Task: estimate the GLLB-SC result for Li3Sb (Fm-3m) (+2.4% biaxial strain in the (111) plane).
Answer: directionally averaged hole effective mass (harmonic mean) 0.318 m_0

Task: estimate the HSE06@PBE result for Cd$_2$HfZrO$_6$ (No. 146).
Answer: calculated minimum vertical band gap 4.069 eV

Q: What does DFT (PBEsol) give for SnGe$_2$Se$_3$ (No. 156)?
A: The formation energy is -0.31 eV/atom.

Task: estimate the DFT-LDA result for AlN.
Answer: static dielectric constant ε$_0$ 8.4
Measurements on it find a static permittivity of 8.9.

Q: What does r2SCAN meta-GGA give for TaS$_4$ (No. 124)?
A: The electronic density of states near the Fermi level (within about 0.2 eV) is 0.198 states/eV per atom, the G$_{VRH}$ is 58.30 GPa, the Hill-averaged Young's modulus is 140.4 GPa, the elastic stiffness constant C$_{11}$ is 182.4 GPa, the elastic stiffness constant C$_{12}$ is 41.92 GPa and the elastic stiffness constant C$_{13}$ is 18.82 GPa.

Q: What does DFT (PBE) give for a sheet of LaZrBr2 (+3.6% biaxial strain in its plane)?
A: The calculated energy gap is 0.00 eV.

Q: What does GFN1-xTB (tight binding) give for MoWS4 (C2/m) (+0.5% biaxial strain in the (100) plane) (remark: doubtful)?
A: The effective mass of electrons is 0.87 m_0.

Task: estimate the CHGNet 0.3.0 (machine-learned potential) result for Mn$_2$AuZn (No. 123) (-2.25% strain along the [001] axis, no transverse cell relaxation).
Answer: energy relative to the unstrained structure 4.272 meV atom⁻¹ and uniaxial stress σ (positive in tension) -3.575 GPa

Task: estimate the GLLB-SC result for TlCl (No. 225) ([001] axis strained uniaxially by +1.5%).
Answer: calculated energy gap 4.69 eV
Measurements on unstrained TlCl (Pm-3m) find a band gap of 3.2 eV (single crystal, luminescence excitation spectra).

Task: estimate the r²SCAN+D4 result for SrH$_4$O$_3$ (No. 26) ((100) in-plane biaxial strain of +1.6%).
Answer: calculated minimum vertical band gap 4.999 eV

Q: What does DFT-LDA give for CoNiSnSi (P4mm) (-1% biaxial strain in the (001) plane)?
A: The volume per atom is 13.2 A^3/atom.

Task: estimate the PBE+D3(BJ) result for HfSnS2Se2 (Pm) (+2% uniaxial strain along [001]).
Answer: volume per atom 24.2 A^3/atom